formula & symmetry & system & functional & remark & volume [Å³ per atom] & experiment \\
\hline
Cr2IrSbO8 & Cmmm, #65 & +0.75% [001] uniaxial strain & CHGNet 0.3.0 (machine-learned potential) & - & 11.1 & - \\
SbGaO2Se & P4mm & +0.75% biaxial strain in the (001) plane & MS2 & doubtful: the pseudopotential, basis or grid may have caused an error & 16.4 & - \\
BiCu4Ca2Ba2Sb3 & Cm, #8 & - & PET-MAD-S 1.6 (machine-learned potential) & - & 26.5 & - \\
Cr2TiHf3Si4 & Amm2, #38 & +1% [100] uniaxial strain & HSE06 & - & 15.5 & - \\
AgNCO & P2_1/m, #11 & at 3 GPa & rev-vdW-DF2 & - & 13.3 & AgNCO (P21/m) at ambient pressure: volume = 14.89 Å³/atom (diffraction) \\
W2SrO6 & C2/m, #12 & - & r2SCAN & - & 14.1 & - \\
Ni2Pt2Pd3Fe3 & Pm, #6 & - & EAM (force field) & - & 12.8 & - \\
alpha-cristobalite SiO2 & P4_12_12, #92 & - & non-SCC DFTB (tight binding) & - & 13.5 & volume = 14.36 Å³/atom (301 K, diffraction) \\
ZnCu2GeS3Te & Aem2, #39 & - & r2SCAN & - & 20.5 & - \\
CdLi2SiSe4 & I-42m, #121 & - & r2SCAN & - & 23.9 & - \\
ScZrP2 & R-3m & - & PET-MAD-S 1.6 (machine-learned potential) & - & 18.7 & - \\
LiO2Br & P4_2/ncm, #138 & +1.2% equibiaxial strain in (001) & r2SCAN+D3(BJ) & - & 13.8 & - \\
LiSnCl3 & P1 & - & MACE-MPA-0 (machine-learned potential) & - & 30.0 & - \\
AlLuLa2O6 & I4/m, #87 & - & MACE-MPA-0+D3(BJ) (machine-learned potential) & - & 12.5 & - \\
NiSiP2 & P-4m2 & - & PBEsol & - & 16.5 & - \\
Ga5Al3C6 & Pm, #6 & - & PET-MAD-S 1.6 (machine-learned potential) & - & 12.0 & - \\